Computed values

- AsBi5 in Cm, #8: r2SCAN+D3(BJ) cell volume per atom 34.3 Å3/atom
- CsAuMgTe2 in Cmme, #67, +3% equibiaxial strain in (010): r2SCAN cell volume per atom 37.7 Å3/atom
- Al5N2SbP2 in Cm, #8: PBEsol cell volume per atom 16.7 Å3/atom
- WMo2 in Fmmm, #69: r2SCAN cell volume per atom 15.8 Å3/atom
- CaAuF5 in P-1, #2, +1% equibiaxial strain in (001): SevenNet-l3i5 (machine-learned potential) cell volume per atom 18.5 Å3/atom
- ZnSc2GeN4 in I-4, #82: r2SCAN cell volume per atom 12.8 Å3/atom
- Mo3Pb in Pm-3n, #223: PBEsol cell volume per atom 16.8 Å3/atom
- NaLiAu2F8 in C2/m, #12, +1.2% equibiaxial strain in (001): r2SCAN cell volume per atom 14.3 Å3/atom
- CoB in I41/amd: TPSS cell volume per atom 7.7 Å3/atom [experimental value: CoB (Pnma): volume 7.86 Å³/atom (diffraction)]
- FeMnNi in I4mm, #107: PBEsol (remark: doubtful) cell volume per atom 10.4 Å3/atom
- In5GaS8 in I-4, #82: r2SCAN cell volume per atom 23.4 Å3/atom
- Ba2La2O2S3 in C2/m, #12: vdW-DF cell volume per atom 27.6 Å3/atom